Crystal  Symmetry  Case  Theory  Remark  Result  experiment
rhombohedral GaAl3As3Bi  R3m, no. 160  -  HSE06  -  calculated min. direct gap 0.185 eV  -
SrMg2Bi2  P-3m1  neutral Mg interstitial, 30-atom cell  r2SCAN  -  max. atomic spin moment ms 0.000 μB  -
AuPdSn2  -  (11-20) film, about 8 Å thick, with In for the outermost Sn  PBE  -  average distance from each atom to its closest neighbor 2.744 Å; thickness excluding van der Waals radii 6.226 Å; nearest-neighbour distance from a substitution site to the rest of the slab 2.744 Å  -
InGa5As6  Pm  -  PBEsol  -  lattice constant a 7.018 Å; b 4.049 Å; unit cell dimension c 9.928 Å  -
hexagonal TaSe2  P6_3/mmc, no. 194  sheet, thickness of 3 layers  PBE+D3(BJ)  -  electron work function 5.40 eV  TaSe2 (P63/mmc): work function = 5.5 eV (film, 4 layers, in-situ ultraviolet photoemission)
monoclinic Bi2Sb2Se3Te3  Pm, no. 6  sheet, 1 monolayer  MACE-MPA-0+D3(BJ) (machine-learned potential)  -  formation energy per atom -0.19 eV per atom  -
orthorhombic BP  Imm2, no. 44  neutral antisite B on the P sublattice (B_P), biaxially strained by -1.2% in the (110) plane, supercell of 32 atoms, phosphorus-rich  r2SCAN  doubtful: it includes the strain energy of another functional's geometry  energy of formation 4.29 eV  -
Sc2GaAlN4  I-4  Pb substituting for Sc (site 2 of 2), 25% Pb  PBEsol  -  lattice constant a 4.768 Å; unit cell dimension c 9.152 Å; average distance from the dopant site to its 4 nearest neighbors 2.298 Å; ΔV/V (per-atom volumes) 3.923 %  -
rhombohedral GeSb2Te4  R3m, no. 160  sheet, thickness of 2 layers  LAK  doubtful  electron work function 4.03 eV  -
monoclinic ordered Ga0.5Al0.5N  Pm, no. 6  neutral N monovacancy (V_N) (site 3 of 8), supercell of 32 atoms  PBE+D3(BJ)  -  calculated HOMO-LUMO gap 0.000 eV  -
Sc2YN3  I4/mmm  (110) surface, 6.9 Å film  PBE  doubtful: the gap is so narrow that the bands may be crossed or inverted  calculated VBM–CBM gap 0.08 eV  -
Cu3Au-type Pt3Zn  -  -  LDA  -  DOS near EF (about ±0.2 eV) 0.820 states/eV per atom; ⟨vF⟩ 4.605 10⁵ m/s  -
tetragonal ordered Mg0.5Zn0.5O  I4_1/amd, no. 141  (001) slab, film 6.5 angstroms in thickness  HSE06@PBE  -  electron affinity χ 3.06 eV  -
L11 PtCu  -  -  PBEsol  -  lattice constant a 2.704 Å; unit cell dimension c 12.76 Å  a = 2.7, c = 12.9 Å (L1_1 (rhombohedral, ordered))
orthorhombic Co2AlO4  Imma, no. 74  Zn atom occupying a Co lattice site (Zn_Co) (4-fold site), site fraction 1/8  PBE  -  calculated largest spacing between adjacent energy levels near the Fermi level 0.440 eV; calculated HOMO-LUMO gap 0.440 eV  -
orthorhombic Cs4AgAu3O4  Fmm2, no. 42  Co atom occupying an Au lattice site (Co_Au) (site 1 of 2), site fraction 1/9  PBEsol  -  total spin magnetic moment of the cell 2 μB; max. atomic spin moment ms 1.596 μB  -
3R-WS2  -  sheet, 1 monolayer  r²SCAN+D3(BJ)  -  ionisation energy 5.93 eV  WS2 (R3m): ionisation energy = 5.74 eV (film, 1 layer)
Janus SnSSe  P3m1, no. 156  sheet, thickness of 4 layers  optB88-vdW  doubtful  ionisation energy 6.58 eV  -
tetragonal Zr2CN  P4/mmm, no. 123  (110) slab, film 9.2 angstroms in thickness  PBEsol  -  electron work function 3.05 eV  -
monoclinic Sb2SeSTe  Pm, no. 6  -  PBE+D3(BJ)  -  formation energy per atom -0.25 eV per atom  -
rhombohedral InGaZnO4  R3m, no. 160  -  LDA  -  average volume per atom 11.3 Å³ per atom  -
trigonal MgZn2S3  P3m1, no. 156  biaxially strained by +1% in the (0001) plane ({111} in cubic notation)  LDA  -  lattice constant a 3.838 Å; unit cell dimension c 9.346 Å  -
tetragonal Zn3Ge  I4/mmm, no. 139  (100) slab, film 6.0 angstroms in thickness  PBE  doubtful  DOS near EF (about ±0.2 eV) 0.382 states/eV per atom  -
tetragonal CuO  P4_2/mmc, no. 131  (101) slab, film 10.2 angstroms in thickness  PBE  -  average distance from each atom to its closest neighbor 1.899 Å; geometric slab thickness excluding atomic radii 8.763 Å; minimum nearest-neighbour distance 1.845 Å  -